Calculated properties

Q: What does SevenNet-l3i5 (machine-learned potential) give for Nb3W3Mo2 (space group Cmm2) (uniaxial strain ∥ [100]: +2%)?
A: The strain energy is 3.507 meV atom⁻¹ and the σ (uniaxial, tension positive) is 3.321 GPa.

Q: What does PBEsol give for GdNbO4 (space group I4_1/a)?
A: The unit-cell parameter a is 5.220 angstrom, the unit cell dimension c is 11.02 angstrom, the density ρ is 6.947 g/cm3, the mean nearest-neighbor separation is 1.954 angstrom, the shortest Nb–X distance (X in the first shell) is 1.872 angstrom and the distance from Nb to its farthest first-shell neighbor is 1.872 angstrom.

Task: estimate the WC result for Zr3Ge (space group Pm-3n).
Answer: calculated VBM–CBM gap 0.00 eV
In experiments on Zr3Ge (tP32 (Ti3P), P42/n), the band gap is 0 eV (a metal, no gap).

Q: What does PBEsol give for FrLi3S2 (space group P-3m1) (remark: without LO-TO splitting)?
A: The highest optical phonon frequency at Γ is 666 1/cm.

Task: estimate the GW (G0W0@r2SCAN) result for AgAu3Bi4O8 (space group R-3m).
Answer: calculated VBM–CBM gap 1.27 eV

Q: What does SevenNet-l3i5 (machine-learned potential) give for V3W2 (space group R-3m)?
A: The bulk modulus B_0 is 226 GPa.

Task: estimate the HSE06+D3 result for SO2 (space group Aea2) (uniaxial strain ∥ [100]: +0.8%) (remark: doubtful: two programs disagree under rev-vdW-DF2).
Answer: unit cell dimension c 6.264 angstrom
Measurements on SO2 (Aea2) find a = 6.07, b = 5.94, c = 6.14 Å (143 K, diffraction, on the paper's own axes).

Q: What does LDA give for C8H6I4 (space group P-1) (external pressure of 6 GPa)?
A: The effective mass of electrons is 1.53 m₀.